DFT results

Mg2NiRuGe2 (space group Ibam)
functional: r2SCAN
remark: metallic, and in good metals electrons carry most of the heat
bulk/shear modulus ratio: 2.25
vl: 5.20 km s⁻¹
transverse speed of sound: 2.75 km s⁻¹
mean acoustic wave velocity: 3.07 km s⁻¹
θD: 360 K
minimum lattice thermal conductivity κ_min: 0.92 W/(m K)

hexagonal Ce8CoGa3 (space group #186)
functional: r2SCAN
unsigned quadrupole coupling constant (QCC) of Ga: 5.31 MHz
highest Ga NQR frequency: 2.66 MHz

Ba5Sr2Mg (space group Pmc21)
functional: r2SCAN
number of 5p electrons per barium atom in filled states: 6.0
occupied Ba 5p band center relative to the Fermi level: -14.65 eV

rhombohedral Cl6KRu (space group #148)
functional: r2SCAN+rVV10
Néel temperature: 99 K
magnetic ordering temperature in the mean-field approximation: 139 K
θCW: -149 K
magnon band width: 24 meV
maximum magnon velocity: 14 km s⁻¹
min. magnon speed: 9.6 km s⁻¹

RaF4 (space group R-3m)
functional: r2SCAN
mean Ra Bader volume: 25.6 Å^3
mean F Bader volume: 12.4 Å^3

tetragonal BaNNi (space group #123)
functional: r2SCAN
incompressibility: 86 GPa

triclinic F12Ta2V (space group #2)
functional: r2SCAN+U+rVV10
elastic stiffness constant C11: 37.8 GPa
elastic stiffness constant C12: 12.2 GPa
elastic stiffness constant C13: 12.3 GPa
elastic stiffness constant C22: 55.2 GPa
elastic stiffness constant C23: 17.9 GPa
elastic stiffness constant C33: 37.4 GPa

monoclinic F8KTl2 (space group #12)
functional: r2SCAN shifted to the HSE06 gap
long-wavelength refractive index: 1.68
ε∞: 2.83
n at 589 nm: 1.73
optical birefringence (λ → ∞): 0.220
birefringence Δn at 589 nm: 0.272
Abbe's number: 17

monoclinic Mo4O15Y2 (space group #14)
functional: r2SCAN
electron effective mass: 4.60 m_e

tetragonal AlCoCuSe4 (space group #91)
functional: r2SCAN
number of 3d electrons per copper atom in filled states: 9.6
occupied Cu 3d band center relative to the Fermi level: -2.30 eV
number of 3d electrons per cobalt atom in filled states: 7.7
occupied Co 3d band center relative to the Fermi level: -1.49 eV
number of 3p electrons per aluminum atom in filled states: 1.8
number of 4p electrons per selenium atom in filled states: 4.5

tetragonal BeGeO4Sr (space group #82)
functional: r2SCAN
ΔEf: -2.64 eV per atom

triclinic Mo2W (space group #2)
functional: r2SCAN
ΔEf: 0.00 eV per atom

orthorhombic Ag2Br2F (space group #62)
functional: r2SCAN
real part ε1 of the complex permittivity for 633 nm light: -0.18
optical dielectric constant (imaginary part, 633 nm): 1.4

tetragonal AsPRh4 (space group #123)
functional: r2SCAN
Drude plasma energy ħΩ_p: 6.38 eV
RMS Fermi velocity: 8.46 ×10⁵ m/s
ρ0λ product: 10.4 ×10⁻¹⁶ Ω m²
min. plasma freq.: 6.08 eV
highest plasma frequency ωp in any direction: 6.53 eV
electrical resistivity times electron mean free path (ρ·λ) for transport along the best axis: 9.89 ×10⁻¹⁶ Ω m²

cubic AlGaIr2 (space group #225)
functional: r2SCAN
imaginary dielectric function ε2 (interband only) at 3 eV: 14
imaginary dielectric function ε2 (interband only) at 5 eV: 7.5

orthorhombic NiNpO8Pb2 (space group #65)
functional: r2SCAN+U
calculated band-gap energy: 1.59 eV

monoclinic MgPt2Si2 (space group #12)
functional: r2SCAN
elastic stiffness constant C46: -13.2 GPa

EuMgGe (space group Pnma)
functional: r2SCAN
ΔEf: -0.66 eV per atom

rhombohedral Al2Pd2Ti3 (space group #166)
functional: r2SCAN
unsigned quadrupole coupling constant (QCC) of Al: 6.68 MHz
highest Al NQR frequency: 2.00 MHz

hexagonal Ir3Ru4 (space group #176)
functional: r2SCAN
absorption cross section per unit volume of a small sphere in water from 400 to 700 nm: 6.0 μm²/μm³
absorption cross section per unit volume of a small sphere in water from 700 to 1350 nm: 3.0 μm²/μm³

monoclinic La2NpO8Y (space group #10)
functional: r2SCAN
volume: 14.0 A^3/atom

hexagonal AlLaSi (space group #187)
functional: r2SCAN
real part ε1 of the complex permittivity for 633 nm light: -2.9
optical dielectric constant (imaginary part, 633 nm): 12

monoclinic Al4In2Y3 (space group #12)
functional: r2SCAN
volume: 22.3 A^3/atom

cubic AgCuMgPd (space group #216)
functional: r2SCAN
Drude plasma energy ħΩ_p: 8.10 eV
RMS Fermi velocity: 10.9 ×10⁵ m/s
ρ0λ product: 8.27 ×10⁻¹⁶ Ω m²

Pd8GaSb2 (space group Immm)
functional: r2SCAN
number of 5s electrons per antimony atom in filled states: 1.5
occupied Sb 5s band center relative to the Fermi level: -10.51 eV
number of 5p electrons per antimony atom in filled states: 3.2
occupied Sb 5p band center relative to the Fermi level: -4.68 eV

HfNi2B4 (space group Immm)
functional: r2SCAN
DOS at the Fermi level (SOC included): 0.40 per eV per atom
atomization energy per atom with SOC: 6.20 eV per atom

Remeika phase Ir4Sm3Sn13
functional: r2SCAN
remark: metallic, and in good metals electrons carry most of the heat
bulk/shear modulus ratio: 1.79
vl: 4.17 km s⁻¹
transverse speed of sound: 2.36 km s⁻¹
mean acoustic wave velocity: 2.63 km s⁻¹
θD: 275 K
minimum lattice thermal conductivity κ_min: 0.61 W/(m K)

orthorhombic CuLaSi (space group #71)
functional: r2SCAN
volume: 21.4 A^3/atom
measured: CuLaSi (P63/mmc): volume = 21.41 Å³/atom (diffraction)

monoclinic InNiSe3Zr (space group #11)
functional: r2SCAN
mean Ni Bader volume: 12.9 Å^3
mean In Bader volume: 27.1 Å^3
mean Zr Bader volume: 13.5 Å^3
mean Se Bader volume: 29.2 Å^3

La2Ni15Au2 (space group R-3m)
functional: r2SCAN
density of states at the Fermi level: 1.16 per eV per atom

orthorhombic BaCrN3 (space group #63)
functional: r2SCAN
ΔEf: -0.75 eV per atom

orthorhombic Ru4TiV3 (space group #47)
functional: r2SCAN
fractional change in magnetic moment per fractional change in volume: 4.11
B: 243 GPa